Simulation summary

When RbAsS2 (Cc) ((010)-plane biaxial strain: -1%) is calculated with DFT-r2SCAN, the calculated bandgap is 2.20 eV.
We ran TPSS on Al2B3N4As (Imm2) (on the lattice of Al2B3N4P) and found that its calculated bandgap is 0.18 eV.
Measurements on CeFeGe3 (BaNiSn3 type, I4mm) at ambient pressure find a band gap of 0 eV (a metal, no gap). We ran DFT-r2SCAN on tetragonal CeFeGe$_3$ (I4mm, tetragonal) (at 7.5 GPa) and found that its calculated bandgap is 0.00 eV.
When PbGe8Si3 (P3m1) (at 1 GPa) is calculated with DFT (LDA), the calculated bandgap is 0.00 eV.
In experiments on Si (Ia-3), the band gap is 0.03 eV (BC8, direct). We ran DFT-HSE06 on Si (Ia-3) and found that its calculated bandgap is 0.00 eV.
We ran DFT-HSE06 on rhombohedral NaH$_3$N$_3$C$_3$O$_3$Cl (R3m, rhombohedral) and found that its calculated bandgap is 6.40 eV.
We ran PBEsol+DMFT on WNi3 (P63/mmc) (on the lattice of WIr3) and found that its calculated bandgap is 0.00 eV.
We ran DFT-HSE06 on rhombohedral TaZrC$_2$ (R3m, rhombohedral) and found that its calculated bandgap is 0.00 eV.
We ran HISS on orthorhombic AuGaSTe (I2$_1$2$_1$2$_1$, orthorhombic) (on the lattice of AgGaSTe) and found that its calculated bandgap is 1.09 eV.
When tetragonal CuGa$_3$As$_2$Te$_2$ (P$\bar{4}$m2, tetragonal) is calculated with r2SCANh, the calculated bandgap is 0.91 eV.
We ran DFT-HSE06 on cubic YZrF$_6$ (Fm$\bar{3}$m, cubic) (+1.5% uniaxial strain along [110], other dimensions held) and found that its calculated bandgap is 0.00 eV.
We ran DFT-r2SCAN on rhombohedral LiSc$_2$BiO$_6$ (R3, rhombohedral) and found that its calculated bandgap is 2.53 eV.
When orthorhombic LiNCO (Cmcm, orthorhombic) is calculated with GW (G0W0 from HSE06), the calculated bandgap is 8.07 eV.
We ran GW (G0W0 from r2SCAN) on tetragonal Ti$_4$Ni$_4$In$_2$BiSb (I$\bar{4}$, tetragonal) and found that its calculated bandgap is 0.76 eV.
We ran WC on rhombohedral GaBAs$_2$ (R3m, rhombohedral) and found that its calculated bandgap is 0.32 eV.
We ran HLE17 on rhombohedral SrNiF$_6$ (R$\bar{3}$m, rhombohedral) (at 16 GPa) and found that its calculated bandgap is 1.79 eV.
In experiments on unstrained TaSe2 (P63/mmc), the band gap is 0 eV (a metal, no gap). We ran rVV10 on 2H-TaSe$_2$ (+1.6% uniaxial strain along [1-100], other dimensions held) and found that its calculated bandgap is 0.00 eV.
We ran DFT-HSE06 on Rb2PtSe2 (Immm) (on the lattice of Rb2PtS2) and found that its calculated bandgap is 2.09 eV.
When Mg3RhGa2 (Immm) (+1% uniaxial strain along [100]) is calculated with PBEsol+DMFT, the calculated bandgap is 0.00 eV.
When Mg2CdZnO4 (P4mm) is calculated with DFT-PBEsol, the calculated bandgap is 0.57 eV.
In experiments on HfPd2Al (L2_1, Fm-3m), the band gap is 0 eV (a metal, no gap). When hexagonal HfPd$_2$Al (P6$_3$/mmc, hexagonal) is calculated with M06-SX, the calculated bandgap is 0.00 eV.
Measurements on Ta2AlC (P63/mmc) find a band gap of 0 eV (211 MAX phase, a metal, no gap). When Ta$_2$AlC MAX phase (P6$_3$/mmc, hexagonal) is calculated with HISS+SOC, the calculated bandgap is 0.00 eV.
When CdHgZn2S4 (Cm) (at 2 GPa) is calculated with DFT-HSE06, the calculated bandgap is 2.08 eV.
We ran r2SCANh on hexagonal MgI$_2$ (P6$_3$mc, hexagonal) and found that its calculated bandgap is 4.56 eV.
When monoclinic NaLa$_2$TlTe$_4$ (P2/m, monoclinic) is calculated with GW (G0W0 from PBE), the calculated bandgap is 1.64 eV.
When trigonal AgLi$_2$LaP$_2$ (P$\bar{3}$m1, trigonal) is calculated with GW (G0W0 from r2SCAN), the calculated bandgap is 0.68 eV.
Measurements on PdCoO2 (delafossite, R-3m) at ambient pressure find a band gap of 0 eV (metallic, no gap). When delafossite PdCoO$_2$ (R$\bar{3}$m, rhombohedral) (at 5 GPa) is calculated with HISS, the calculated bandgap is 0.00 eV.
When Zr2Pd3Ag (P4mm) is calculated with BEEF-vdW, the calculated bandgap is 0.00 eV.
When InGa2AsBi2 (I-4m2) is calculated with DFT-HSE06, the calculated bandgap is 0.00 eV.
When Y3Sc2InN6 (P3m1) is calculated with revPBE0, the calculated bandgap is 2.12 eV.
When unstrained Ag (Fm-3m) is measured, the band gap is 0 eV (a metal, no gap). We ran DFT-HSE06 on 4H-Ag (P63/mmc) (-1.2% uniaxial strain along [11-20]) and found that its calculated bandgap is 0.00 eV.
When orthorhombic Lu$_2$Sc$_2$S$_4$Br$_3$Cl (Fmm2, orthorhombic) is calculated with r2SCANh, the calculated bandgap is 3.15 eV.